Simulation summary

Experimentally, Mo3Al (Pm-3n) has a band gap of 0 eV (A15, a metal, no gap). We ran AM05 on A15 Mo3Al (Pm-3n) and found that its calculated band gap is 0.00 eV.
Experimentally, Cs2SnCl6 (Fm-3m) has a band gap of 3.9 eV (vacancy-ordered double perovskite). We ran GW (G₀W₀@PBE) on vacancy-ordered double perovskite Cs₂SnCl₆ and found that its calculated band gap is 5.24 eV.
As measured, ZnS (2H, P63mc) at ambient pressure has a band gap of 3.91 eV (2 K, gap at Gamma). We ran r²SCAN on wurtzite ZnS (P6₃mc, #186) (at 5 GPa) and found that its calculated band gap is 3.06 eV.
Experimentally, BaSe (Fm-3m) has a band gap of 3.7 eV. We ran PW91 on rock-salt BaSe and found that its calculated band gap is 2.05 eV.
In experiments on unstrained SnO2 (P42/mnm), the band gap is 3.5 eV (approximate). When tetragonal rutile SnO₂ (-0.5% biaxial strain parallel to (001)) is calculated with MS2, the calculated band gap is 1.45 eV.
In the lab, SnAu5 (R32) shows a band gap of 0 eV (a metal, no gap). When SnAu₅ (F4̄3m, #216) is calculated with PBE+D3(BJ), the calculated band gap is 0.00 eV.
In experiments on SiC (R3m), the band gap is 3.0 eV (15R, indirect). We ran PBEsol on 15R-SiC (R3m, #160) and found that its calculated band gap is 1.84 eV.
When BaMg₂Sb₂ (C2/m, #12) is calculated with PBEsol, the calculated band gap is 0.80 eV.
When InAl₂PAs₂ (P3m1, #156) (under uniaxial strain of -0.75% in the [11̄00] direction) is calculated with PBEsol+D3(BJ), the calculated band gap is 0.77 eV.
We ran HSE06@PBE on ordered AlP₀.₂₅As₀.₂₅Sb₀.₅ (I4̄2m, #121) and found that its calculated band gap is 1.26 eV.
We ran HSE06@PBE on antifluorite Li₂S (Fm3̄m, #225) and found that its calculated band gap is 4.30 eV.
Measurements on SiO2 (P42/mnm) at ambient pressure find an optical gap of 8.75 eV (single crystal, 290 K, optical absorption threshold). When stishovite (SiO2) (P42/mnm) (at 4 GPa) is calculated with TASK, the calculated band gap is 8.02 eV.
In experiments on CdZnSe2 (alloy, F-43m), the band gap is 2.1 eV (experimental value quoted from Adachi's 2009 compilation). We ran PBE on CdZnSe2 (P3m1) and found that its calculated band gap is 0.65 eV.
When ordered Ga₀.₅Al₀.₅N (P3m1, #156) (+2% biaxial strain parallel to (0001)) is calculated with GW (G₀W₀@PBE), the calculated band gap is 4.02 eV.
We ran HSE06@PBE on antifluorite Li₂Se (Fm3̄m, #225) and found that its calculated band gap is 3.77 eV.
Experimentally, NbC (Fm-3m) has a band gap of 0 eV (a metal, no gap). When NbC (P6̄m2, #187) is calculated with LDA, the calculated band gap is 0.00 eV.
Experiment gives RbBiS2 (R-3m) a band gap of 1.36 eV (300 K, thermal gap). We ran GW (G₀W₀@PBEsol) on RbBiS₂ (R3̄m, #166) and found that its calculated band gap is 2.12 eV.
As measured, VC0.5 (alloy, orthorhombic, Pbcn) has a band gap of 0 eV (a metal, no gap). When CV₂ (P3̄m1, #164) is calculated with LDA (VWN), the calculated band gap is 0.00 eV.
We ran LDA on CaSn₂Sb₂ (P3̄m1, #164) (in the CaZn₂Sb₂ lattice) and found that its calculated band gap is 0.00 eV.
When IrCu (P6̄m2, #187) is calculated with LDA (VWN), the calculated band gap is 0.00 eV.
We ran LDA on ordered In₀.₂₅Al₀.₇₅P (P4̄m2, #115) and found that its calculated band gap is 1.39 eV.
When LaAuSn (P6₃mc, #186) is calculated with PBE, the calculated band gap is 0.00 eV.
Experiment gives BaMoO4 (scheelite, I41/a) at ambient pressure an optical gap of 4.47 eV (powder, ball-milled 30 min at 850 rpm, crystallite size 27 nm, UV-Vis absorption). When scheelite-type BaMoO₄ (I4₁/a, #88) (at 6 GPa) is calculated with HSE06@PBE, the calculated band gap is 5.80 eV.
In the lab, unstrained BAs (F-43m) shows a band gap of 1.8 eV (approximate value). When cubic BAs (F4̄3m, #216) (-1.2% biaxial strain parallel to (001)) is calculated with PBE0@PBE, the calculated band gap is 2.28 eV.
We ran BLYP on Cd₂ZnGe (F4̄3m, #216) and found that its calculated band gap is 0.00 eV.
When HgSe (F-43m) is measured, the band gap is 0.0 eV (zero-gap material). When tiemannite (HgSe) is calculated with r²SCAN, the calculated band gap is 0.00 eV.
Experimentally, Ga2AlN3 (alloy, P63mc) has a band gap of 4.09 eV (film, photoluminescence peak). We ran LDA on Ga2AlN3 (P3m1) (+2% biaxial strain in the (0001) plane) and found that its calculated band gap is 2.10 eV.
Measurements on Cu3Sn (phase not stated) find a band gap of 0 eV (a metal, no gap). When D03 Cu₃Sn is calculated with PBE, the calculated band gap is 0.00 eV.
Experimentally, RbLaS2 (R-3m) has an optical gap of 3.84 eV (at room temperature, from photoluminescence excitation spectra, on an Eu-doped single crystal). We ran r²SCAN on RbLaS₂ (R3̄m, #166) and found that its calculated band gap is 2.98 eV.
We ran GW (G₀W₀@PBE) on Mg3NF3 (Pm-3m) and found that its calculated band gap is 6.43 eV.
When TlLi₂Sb (Fm3̄m, #225) is calculated with PBE0@PBE, the calculated band gap is 0.96 eV.
We ran HSE06@PBE on InGaAlN₃ (P3m1, #156) (-1.6% biaxial strain parallel to (0001)) and found that its calculated band gap is 1.91 eV.